SnAgLu (space group #189) by DFT-HSE06 => computed energy gap 0.00 eV
Mn3BaO4 (space group #121) by DFT-r2SCAN => atomic volume 14.5 Å³ per atom
Na2AsF5 (space group P-1) by DFT-r2SCAN => crystal density 3.03 g cm⁻³, cohesive energy E_c 3.76 eV atom⁻¹
BaLiSeF (space group #129) by r²SCAN+rVV10 => E_form -2.76 eV atom⁻¹
pseudo-hollandite Cr5TlSe8 by DFT-r2SCAN => largest local moment 2.94 Bohr magnetons, μ_0M_s 0.57 T, magnetic energy difference ΔE = E_other − E_FM (lowest-energy other order) 4 meV per magnetic atom
As3NS3 (space group R3m) by r²SCAN+D4 => E_form 0.11 eV atom⁻¹
HfBr4 (space group #13) by HSEsol => net spin moment 0.00 μB per atom
PdNa2H3 (space group #42) by DFT-HSE06 => atomic volume 14.9 Å³ per atom
Au5MnY3 (space group #148) by DFT-PBE => net spin moment 0.00 μB per atom
Ba2Ti2Fe2As4O (space group I4/mmm) by DFT-r2SCAN => E_form -1.29 eV atom⁻¹
Al2IrLi (space group #225) by DFT-PBE => atomic volume 13.8 Å³ per atom; vs observed: volume 13.54 Å³/atom (diffraction)
Al7Zn (space group #225) by DFT-r2SCAN => atomic volume 15.8 Å³ per atom
Hf3Ge2B4 (space group #187), spin-restricted by DFT-PBE => atomic volume 13.1 Å³ per atom
BaAgSeF (space group #129) by r²SCAN+rVV10 => net spin moment 0.00 μB per atom
La2MoO6 (space group I-42m) by r²SCAN+D4 => atomic volume 16.4 Å³ per atom; vs observed: volume 14.85 Å³/atom (diffraction)
H6Si2O (space group #4) by r²SCAN+D4 => crystal density 1.24 g cm⁻³, energy relative to competing phases 54 meV atom⁻¹
MgCN2 (space group #166) by DFT-HSE06 => computed energy gap 5.09 eV
SnSc2F8 (space group #36) by r²SCAN+rVV10 => bulk modulus K 30 GPa
HfN (space group #221) by DFT-r2SCAN => atomic volume 14.3 Å³ per atom; vs observed: HfN (Fm-3m): volume 11.53 Å³/atom (diffraction)
LaAs (space group #63) by DFT-PBE => crystal density 6.30 g cm⁻³, energy relative to competing phases 175 meV atom⁻¹, cohesive energy E_c 4.99 eV atom⁻¹, DOS at the Fermi level 0.08 per eV per atom; vs observed: LaAs (Fm-3m): cohesive energy 1039 kJ/mol (heats of formation)
CaFe11O16 (space group P1) by r²SCAN+U => E_form -1.76 eV atom⁻¹
InPd2 (space group #139) by DFT-r2SCAN => crystal density 10.97 g cm⁻³, cohesive energy E_c 4.03 eV atom⁻¹, DOS at the Fermi level 0.369 per eV per atom
rock-salt BaS (space group #225) by DFT-HSE06 => computed energy gap 3.12 eV; vs observed: band gap 3.78 eV (rock salt, indirect)
PdCa2Ge2 (space group #12) by DFT-r2SCAN => crystal density 5.06 g cm⁻³, energy relative to competing phases 2 meV atom⁻¹, cohesive energy E_c 4.00 eV atom⁻¹, DOS at the Fermi level 0.35 per eV per atom
UK2O4 (space group #139) by r²SCAN+rVV10 => bulk modulus K 71 GPa
Cs2NaP7 (space group Cc) by DFT-HSE06 => computed smallest direct gap 2.75 eV
Rb2CrH5 (space group P4/mmm) by DFT-r2SCAN => net spin moment 0.00 μB per atom
MnTaP (space group #62) by DFT-r2SCAN => crystal density 11.16 g cm⁻³, energy relative to competing phases -60 meV atom⁻¹, cohesive energy E_c 5.64 eV atom⁻¹, DOS at the Fermi level 0.49 per eV per atom
Mg2CaAs2 (space group #164) by r²SCAN+rVV10 => computed energy gap 1.62 eV
InMg4LaCa4 (space group #123) by DFT-PBE => atomic volume 30.7 Å³ per atom
CdGeP2 (space group Pna21) by r²SCAN+D4 => E_form -0.16 eV atom⁻¹; vs observed: CdGeP2 (I-42d): formation enthalpy -97.2 kJ/mol
ZrCCl8 (space group P-1) by DFT-r2SCAN => net spin moment 0.00 μB per atom